{"compound": "Hf2Ge", "space_group": "#140", "system": "-1.6% biaxial strain in the (110) plane", "method": "r2SCAN+SOC", "remark": "doubtful", "strain energy per atom [meV/atom]": 9.337}
{"compound": "VRu5ZrN7", "space_group": "#160", "method": "MACE-MPA-0 (machine-learned potential)", "remark": "without LO-TO splitting", "maximum zone-center phonon frequency (no LO-TO splitting) [cm^-1]": 473}
{"compound": "C4S6", "space_group": "#14", "method": "r2SCAN+D3(BJ)", "remark": "doubtful", "electron effective mass [m_e]": 1.57}
{"compound": "Ti3NbCoAl5", "space_group": "#99", "system": "-3% uniaxial strain along [001]", "method": "DFT-PBEsol", "DOS within ~0.2 eV of EF [states/eV per atom]": 0.785, "strain energy per atom [meV/atom]": 6.537, "uniaxial stress σ (positive in tension) [GPa]": -3.831}
{"compound": "SeS (selenium monosulfide)", "space_group": "#1", "method": "HSE06+D3", "volume [Å³ per atom]": 29.0}
{"compound": "Au5Ag4Bi", "space_group": "#156", "method": "DFT-r2SCAN", "computed E_gap [eV]": 0.00}
{"compound": "Cu6InSn", "space_group": "#187", "method": "SevenNet-l3i5 (machine-learned potential)", "wavenumber of the lowest-lying optical phonon at the Brillouin zone centre (negative if imaginary) [cm^-1]": 66.19}
{"compound": "CH2P4", "space_group": "P1", "method": "SevenNet-0 (machine-learned potential)", "remark": "doubtful: it includes the strain energy of another functional's geometry", "ΔHf [eV atom⁻¹]": 0.25}
{"compound": "ZrSeTe", "space_group": "I212121", "method": "DFT-r2SCAN", "volume [Å³ per atom]": 38.1}
{"compound": "Pd2Pt2Cu", "space_group": "#63", "method": "EAM (force field)", "polycrystalline shear modulus in the Voigt-Reuss-Hill approximation [GPa]": 62.30, "Young's modulus (Voigt–Reuss–Hill average) [GPa]": 171.1, "Poisson's ratio (Voigt–Reuss–Hill average)": 0.373, "speed of sound (longitudinal, polycrystalline) [km/s]": 4.421, "shear sound speed (polycrystalline) [km/s]": 1.988, "θD from elastic constants [K]": 276.7}
{"compound": "SnS2 (tin(IV) sulfide)", "space_group": "#14", "system": "-3% biaxial strain in the (100) plane, other dimensions held", "method": "DFT (LDA)", "computed minimum vertical band gap [eV]": 1.808, "lab value": "unstrained SnS2 (CdI2 type (C6), P-3m1): smallest direct gap = 2.88 eV (direct transition, optical absorption)"}
{"compound": "Ti4Se3Te5", "space_group": "#8", "method": "rev-vdW-DF2", "volume [Å³ per atom]": 25.0}
{"compound": "Sr2NiAuAl4", "space_group": "#38", "method": "MACE-MPA-0 (machine-learned potential)", "ΔHf [eV atom⁻¹]": -0.45}
{"compound": "CrSeO6", "space_group": "P4/mmm", "method": "DFT-PBEsol", "DOS within ~0.2 eV of EF [states/eV per atom]": 0.513}
{"compound": "LiCu2AgZrSe4", "space_group": "P-42m", "system": "+4.5% shear strain between [001] and [100]", "method": "DD-RSH-CAM", "computed minimum vertical band gap [eV]": 3.273}
{"compound": "Be2STe", "space_group": "I-42d", "method": "DFT-r2SCAN", "bulk modulus B [GPa]": 75}
{"compound": "SrPt2Zn3", "space_group": "#63", "method": "DFT-r2SCAN", "DOS within ~0.4 eV of EF [states/eV per atom]": 0.370, "total-energy difference E − E_P6/mmm [meV/atom]": -13.47}
{"compound": "DyMnSb2", "space_group": "#129", "method": "PET-OMat-S (machine-learned potential)", "bulk modulus B [GPa]": 49}
{"compound": "Sc2Mg3Ge", "space_group": "Pm", "system": "on the lattice of Sc2Pb3Ge", "method": "HISS", "computed E_gap [eV]": 0.00}
{"compound": "Cu2HgSiTe3S", "space_group": "#7", "method": "PET-MAD-S 1.6+D3(BJ) (machine-learned potential)", "bulk modulus B [GPa]": 54}
{"compound": "FeCo15Ni4", "space_group": "#123", "method": "MS-B86bl", "DOS within ~0.4 eV of EF [states/eV per atom]": 0.870, "electron spin polarization in an energy window around EF [%]": -65.59, "largest atomic spin magnetic moment [Bohr magnetons]": 2.794}
{"compound": "MoRuCo", "space_group": "#194", "method": "PET-OMat-S (machine-learned potential)", "remark": "without LO-TO splitting", "maximum zone-center phonon frequency (no LO-TO splitting) [cm^-1]": 256}
{"compound": "hexagonal molybdenum ditelluride", "system": "+2.25% shear strain between [1-100] and [0001]", "method": "r2SCAN0", "computed minimum vertical band gap [eV]": 2.211, "lab value": "unstrained MoTe2 (P63/mmc): smallest direct gap = 1.06 eV (spectroscopic ellipsometry)"}
{"compound": "Ba2ScBiPb2O9", "space_group": "#65", "method": "DFT-r2SCAN", "harmonic mean of the directional hole effective masses [m_e]": 1.659}
{"compound": "CrIr2Co", "space_group": "#59", "method": "PET-OMat-S (machine-learned potential)", "remark": "without LO-TO splitting", "maximum zone-center phonon frequency (no LO-TO splitting) [cm^-1]": 298}
{"compound": "Al5SiS4", "space_group": "#87", "system": "at 12 GPa", "method": "MGGAC", "computed E_gap [eV]": 0.00}
{"compound": "MnIrNiAl", "space_group": "Pmmm", "method": "DFT-PBEsol", "DOS within ~0.2 eV of EF [states/eV per atom]": 0.423, "Fermi-surface average of vF [10⁵ m/s]": 4.164, "electron spin polarization in an energy window around EF [%]": 11.79, "largest atomic spin magnetic moment [Bohr magnetons]": 3.424}
{"compound": "alpha-MnMoO4-type chromium orthovanadate", "system": "at 3 GPa", "method": "DFT-r2SCAN", "computed E_gap [eV]": 1.54, "lab value": "CrVO4 (Cmcm): optical gap = 2.62 eV (from a Tauc plot for direct transitions, at room temperature, by optical absorption, on a pressed polycrystalline pellet)"}
{"compound": "V2TiZr2N5", "space_group": "#160", "system": "+0.75% uniaxial strain along [0001]", "method": "DFT-r2SCAN", "DOS within ~0.2 eV of EF [states/eV per atom]": 0.505, "strain energy per atom [meV/atom]": 0.553, "uniaxial stress σ (positive in tension) [GPa]": 2.250}
{"compound": "ZrW2NbC4", "space_group": "#12", "system": "+2.4% biaxial strain in the (001) plane", "method": "DFT-PBEsol", "volume [Å³ per atom]": 11.3}
{"compound": "FeIn2SnO6", "space_group": "#148", "system": "spins alternating (10-10) planes", "method": "DFT-HSE06", "largest atomic spin magnetic moment [Bohr magnetons]": 3.544}
{"compound": "W2S3Se", "space_group": "#156", "method": "r2SCAN+D3(BJ)", "ΔHf [eV atom⁻¹]": -0.87}